MgRuCuSn (#216) by BEEF-vdW => average volume per atom 16 A^3/atom
wurtzite GaN (P63mc) by DFT (r2SCAN) => average volume per atom 11 A^3/atom [experimental value: volume 11.52 Å³/atom (diffraction)]
BiTaO₄ (#88) by HISS => average volume per atom 13 A^3/atom [experimental value: BiTaO4 (Pnna): volume 13.72 Å³/atom (diffraction)]
SrAgIn (#44) by hybrid DFT (HSE06) => average volume per atom 28 A^3/atom
Li3AgSr4As4 (I-42m) by SOGGA => average volume per atom 23 A^3/atom
LaHfGe (#129) by DFT (PBEsol) => average volume per atom 24 A^3/atom
TaNb2Mo3 (Amm2) by PET-MAD-S 1.6 (machine-learned potential) => average volume per atom 17 A^3/atom
BaMgAl₂Ga (#22) by HSEsol => average volume per atom 24 A^3/atom
CaAuSi3 (I4mm) by hybrid DFT (HSE06) => average volume per atom 18 A^3/atom
Ag₂AuAsSe₄ (#82) by HSEsol => average volume per atom 25 A^3/atom
Mg₂C₃ (#58) by DFT (PBEsol) => average volume per atom 12 A^3/atom
Sc₂FeRuIn₂ (#38) by optB86b-vdW => average volume per atom 18 A^3/atom
NiB2 (P63/mmc) by optB88-vdW => average volume per atom 8 A^3/atom
B₃P₂Sb (#44), uniaxially strained by +2.4% along [100] by DFT (r2SCAN) => average volume per atom 14 A^3/atom
CuNiO₂ (#12), (001) in-plane biaxial strain of +1% by DFT (PBEsol) => average volume per atom 9 A^3/atom
CaZn₄Se₅ (#119) by DFT (r2SCAN) => average volume per atom 25 A^3/atom
TiAgCu₄ (#216) by r2SCAN+SOC => average volume per atom 13 A^3/atom
BaNb₂O₆ (#123) by MACE-MPA-0 (machine-learned potential) => average volume per atom 15 A^3/atom [experimental value: BaNb2O6 (P21/c): volume 13.86 Å³/atom (diffraction)]
Ni₂CuIn (#139) by hybrid DFT (HSE06) => average volume per atom 13 A^3/atom
RbNaTeBr₆ (#149) by DFT (r2SCAN) => average volume per atom 39 A^3/atom
ZnN₆ (#5), uniaxially strained by +3% along [100] by PET-MAD-S 1.6 (machine-learned potential) => average volume per atom 15 A^3/atom
LaNb2Ru3 (P4/mmm) by r2SCAN+SOC => average volume per atom 18 A^3/atom
La₂Ni (#140) by hybrid DFT (HSE06) => average volume per atom 27 A^3/atom
ScTiCuGa (#99) by LAK => average volume per atom 17 A^3/atom